First-principles data

Q: What does r2SCAN meta-GGA give for TiWO5 in Amm2 (+3% uniaxial strain along [001])?
A: The DOS within ~0.2 eV of EF is 0.051 states/eV per atom, the strain energy per atom is 7.194 meV per atom and the tension-positive uniaxial stress is 5.619 GPa.

Task: estimate the GGA-PBEsol result for NbN in P63mc.
Answer: DOS within ~0.2 eV of EF 0.289 states/eV per atom and mean Fermi velocity ⟨vF⟩ 3.200 10⁵ m/s

Task: estimate the GGA-PBEsol result for cubic double perovskite Sr2CrReO6 (-1.2% biaxial strain in the (110) plane) (remark: doubtful).
Answer: DOS within ~0.2 eV of EF 0.515 states/eV per atom, strain energy per atom 3.596 meV per atom and mean in-plane stress σ∥ (positive = tensile) -4.137 GPa

Task: estimate the GGA-PBE result for Mn3Si in I4/mmm (on the lattice of Mn3Ga).
Answer: DOS within ~0.2 eV of EF 0.571 states/eV per atom, mean Fermi velocity ⟨vF⟩ 2.846 10⁵ m/s, degree of spin polarisation around EF -62.91 % and largest local magnetic moment (spin contribution) 2.931 μB
Experiment gives unstrained Mn3Si (Fm-3m) an ordered moment of 0.19 μB (single crystal, for Mn, single-crystal neutron diffraction).

Q: What does GGA-PBE give for Hf2ZrMoN4 in P3m1?
A: The DOS within ~0.2 eV of EF is 0.386 states/eV per atom.

Task: estimate the GGA-PBE result for MoReS4 in P-6m2.
Answer: DOS within ~0.2 eV of EF 0.574 states/eV per atom

Q: What does r2SCAN meta-GGA give for CsCl-type ScPt?
A: The DOS within ~0.2 eV of EF is 0.550 states/eV per atom and the mean Fermi velocity ⟨vF⟩ is 7.710 10⁵ m/s.

Task: estimate the GGA-PBE result for TaGa in P4/mmm.
Answer: DOS within ~0.2 eV of EF 0.429 states/eV per atom and mean Fermi velocity ⟨vF⟩ 6.153 10⁵ m/s

Q: What does GGA-PBEsol give for a 2D sheet of TaWSe4 (+2% uniaxial strain in its plane, at right angles to a shortest lattice vector)?
A: The DOS within ~0.2 eV of EF is 0.527 states/eV per atom.

Q: What does SCAN give for SrCaAl2O6 in P4/mmm (at 6 GPa)?
A: The DOS within ~0.2 eV of EF is 0.602 states/eV per atom.

Q: What does GGA-PBEsol give for Nb4C3 in R-3m (-1% uniaxial strain along [11-20]) (remark: doubtful: the cells may differ in a second way, such as a distortion that only some of them made, so their differences needn't come from the stated change)?
A: The DOS within ~0.2 eV of EF is 0.342 states/eV per atom, the strain energy per atom is 0.159 meV per atom and the tension-positive uniaxial stress is -3.405 GPa.

Q: What does GGA-PBE give for fluorite-type CoSi2 in Fm-3m (-1.2% biaxial strain in the (001) plane)?
A: The DOS within ~0.2 eV of EF is 0.347 states/eV per atom, the mean Fermi velocity ⟨vF⟩ is 7.353 10⁵ m/s, the strain energy per atom is 2.104 meV per atom and the mean in-plane stress σ∥ (positive = tensile) is -2.215 GPa.